Computed values

Crystal & Space group & System & Method & Remark & Result & expt. \\
\hline
P63mc BeO(10-10) on I4/mmm Bi2O2Se(112) & - & - & r²SCAN+rVV10 & - & ideal work of separation (W$_{sep}$) 0.484 J/m²; shortest interatomic distance across the interface 1.77 angstrom; interface dipole 0.287 eV & - \\
cubic ScPt$_3$ (111) on rhombohedral Al$_2$O$_3$ (0001) & - & - & r²SCAN+rVV10 & this method failed a lab check: work of separation & ideal work of separation (W$_{sep}$) 1.73 J/m² & - \\
YU2C3 & I4/mmm & no spin & DFT-r2SCAN & - & formation enthalpy -0.26 eV/atom & - \\
L21 Co$_2$FeAl (100) on rock-salt LiF (100) & - & - & r²SCAN+rVV10 & - & shortest interatomic distance across the interface 2.21 angstrom; interface dipole 1.86 eV & - \\
D03 TaW$_3$ & - & - & DFT-r2SCAN & - & ρ 18.65 g/cm^3; formation energy ΔE$_{cp}$ relative to the most competing phases 6 meV/atom; cohesive energy 8.06 eV/atom; total DOS at the Fermi energy 0.40 per eV per atom & - \\
cubic CsPbF$_3$ (110) on orthorhombic Sb$_2$Se$_3$ (100) & - & - & r²SCAN+rVV10 & - & ideal work of separation (W$_{sep}$) 0.255 J/m²; shortest interatomic distance across the interface 2.48 angstrom; interface dipole -0.0971 eV & - \\
MgAl$_2$S$_4$/BiTeCl vdW heterojunction & - & - & HSE06 with r²SCAN's spin-orbit shift & - & calculated band gap E$_g$ of BiTeCl 1.54 eV; calculated band gap E$_g$ of MgAl$_2$S$_4$ 3.02 eV & - \\
cubic ZnGa$_2$O$_4$ (110) on top of cubic CoCr$_2$O$_4$ (110), lattice match 2 & - & - & r²SCAN+rVV10 with HSE06 band edges & - & valence band offset of ZnGa$_2$O$_4$ with respect to CoCr$_2$O$_4$ -1.55 eV; conduction band offset of ZnGa$_2$O$_4$ with respect to CoCr$_2$O$_4$ -0.981 eV & - \\
Ta(110) on TiN(001) (rock salt structure) & - & - & r²SCAN+rVV10 & - & separation work 2.78 J/m²; work of adhesion W$_{ad}$ (at most 2γ_metal) 2.78 J/m²; contact angle θ 91.5 degrees; film–substrate separation 1.60 angstrom & - \\
WC (tungsten carbide) & I4$_1$md & - & DFT-r2SCAN & - & ρ 15.62 g/cm^3; formation energy ΔE$_{cp}$ relative to the most competing phases 14 meV/atom; cohesive energy 7.95 eV/atom; total DOS at the Fermi energy 0.03 per eV per atom & WC (P-6m2): cohesive energy 376 kcal/mol; WC (α, hexagonal, P-6m2): density 15.7 g/cm³ (293 K) \\
Fm-3m NiSi2(111) on P63mc BeO(11-20) & - & - & r²SCAN+rVV10 with HSE06 band edges & this method failed a lab check: a barrier's change between two metals on one substrate & electron Schottky barrier 4.66 eV; hole Schottky barrier 4.94 eV & - \\
rhombohedral NaBiO$_3$ (0001) on tetragonal SnO$_2$ (101) & - & - & r²SCAN+rVV10 & - & ideal work of separation (W$_{sep}$) 0.498 J/m²; shortest interatomic distance across the interface 2.26 angstrom; interface dipole -1.16 eV & - \\
LaIrSiO & P4/nmm & - & DFT-r2SCAN & - & formation enthalpy -2.11 eV/atom & - \\
Pmmn RuB2(001) on P42/mnm SnO2(110), fit 4 & - & - & r²SCAN+rVV10 with HSE06 band edges & this method failed a lab check: a barrier's change between two metals on one substrate & electron Schottky barrier -0.185 eV; hole Schottky barrier 3.04 eV & - \\
tetragonal Sn (110) on rock-salt MgO (100), lattice match 2 & - & - & r²SCAN+rVV10 & this method failed a lab check: work of separation & ideal work of separation (W$_{sep}$) 0.381 J/m² & - \\
orthorhombic Si$_2$N$_2$O (110) on spinel ZnAl$_2$S$_4$ (100) & - & - & r²SCAN+rVV10 & - & ideal work of separation (W$_{sep}$) 1.77 J/m²; shortest interatomic distance across the interface 1.83 angstrom; interface dipole -0.527 eV & - \\
cubic Li$_2$Te (111) contacted by monoclinic Ta$_2$Se$_3$ (10$\bar{1}$) & - & - & r²SCAN+rVV10 with HSE06 band edges & this method failed a lab check: a barrier's change between two metals on one substrate & electron Schottky barrier 2.55 eV; hole Schottky barrier 0.365 eV & - \\
cubic KBr (100) on hexagonal BaAgSb (10$\bar{1}$0) & - & - & r²SCAN+rVV10 & - & ideal work of separation (W$_{sep}$) 0.350 J/m²; shortest interatomic distance across the interface 2.70 angstrom; interface dipole -1.92 eV & - \\
cubic VN (100) on orthorhombic RuB$_2$ (110) & - & - & r²SCAN+rVV10 & - & ideal work of separation (W$_{sep}$) 1.88 J/m²; shortest interatomic distance across the interface 1.54 angstrom; contact potential difference Φ(VN) − Φ(RuB$_2$) -1.67 eV & - \\
monazite NdPO$_4$ (010) on top of orthorhombic P (010) & - & - & r²SCAN+rVV10 with HSE06 band edges & 4f levels left out & valence band offset of NdPO$_4$ with respect to P -3.37 eV; conduction band offset of NdPO$_4$ with respect to P 3.75 eV & - \\
rhombohedral Sr$_2$NBr (10$\bar{1}$4) on tetragonal BaTiO$_3$ (210) & - & - & r²SCAN+rVV10 & - & ideal work of separation (W$_{sep}$) 2.19 J/m²; shortest interatomic distance across the interface 1.86 angstrom; interface dipole -1.33 eV & - \\
Zn$_2$SiO$_4$ (zinc silicate) & I$\bar{4}$2m & - & DFT-r2SCAN & - & formation enthalpy -2.23 eV/atom & Zn2SiO4 (willemite, R-3): formation enthalpy -379.8 kcal/mol (298 K) \\
rock-salt MgO (100) on top of cubic BaSnO$_3$ (100) & - & - & r²SCAN+rVV10 with HSE06 band edges & - & valence band offset of MgO with respect to BaSnO$_3$ 0.159 eV; conduction band offset of MgO with respect to BaSnO$_3$ 4.27 eV & - \\
4H-SiC covered by a-Ba$_2$Y$_2$O$_5$ & - & - & r²SCAN with hybrid band edges & a learned potential made the glass; this method failed a lab check: barrier for electrons & conduction band offset (CBO, Ba$_2$Y$_2$O$_5$ relative to 4H-SiC) -0.501 eV & - \\
Fm-3m MgO(100) on P-4m2 InGaP2(001) [zincblende (100)], fit 2 & - & - & r²SCAN+rVV10 & - & ideal work of separation (W$_{sep}$) 0.772 J/m²; shortest interatomic distance across the interface 1.99 angstrom; interface dipole -1.80 eV & - \\
GaN covered by a-Al$_{0.8}$Nd$_{0.2}$O$_{0.91}$N$_{0.39}$ & - & - & r²SCAN with hybrid band edges & a learned potential made the glass; 4f levels left out & valence band offset (VBO, hole barrier) -0.157 eV & - \\
Bi$_2$Re$_2$O$_9$ & I4/mmm & - & DFT-r2SCAN & - & misfit strain for the best symmetry-preserving match to cubic LaAlO$_3$(001) 0.90 %; minimum matching area on cubic LaAlO$_3$(001) (misfit ≤ 2%) 14 Å²; ε$_{misfit}$ (best simple symmetry-preserving match, cubic LaAlO$_3$(001)) 0.90 %; in-plane strain ε at the best simple match to a cubic LaAlO$_3$(001) substrate 0.9 % & - \\
grossite CaAl$_4$O$_7$ (11$\bar{1}$) on top of cubic InSb (110) & - & - & r²SCAN+rVV10 with HSE06 band edges & - & valence band offset of CaAl$_4$O$_7$ with respect to InSb -3.28 eV; conduction band offset of CaAl$_4$O$_7$ with respect to InSb 2.51 eV & - \\
P-3m1 MgI2(0001) on P3121 Se(10-10) & - & - & r²SCAN+rVV10 with HSE06 band edges & - & valence band offset of MgI$_2$ with respect to Se -1.46 eV; conduction band offset of MgI$_2$ with respect to Se 1.10 eV & - \\
tetragonal ZrO$_2$ (100) on top of tetragonal GeO$_2$ (100) & - & - & r²SCAN+rVV10 with HSE06 band edges & - & valence band offset of ZrO$_2$ with respect to GeO$_2$ 2.58 eV; conduction band offset of ZrO$_2$ with respect to GeO$_2$ 4.52 eV & - \\
ZrO$_2$ (001) (tetragonal zirconia structure)/Nb (110) interface & - & - & r²SCAN+rVV10 & this method failed a lab check: a work of adhesion's change between two substrates & separation work 2.57 J/m²; work of adhesion W$_{ad}$ (at most 2γ_metal) 2.57 J/m²; contact angle θ 87.9 degrees & - \\
TeO$_3$ (tellurium trioxide) & R$\bar{3}$c & - & DFT-HSE06 & - & calculated band gap E$_g$ 3.02 eV & band gap 3.1 eV (reanalysis of a published diffuse reflectance spectrum) \\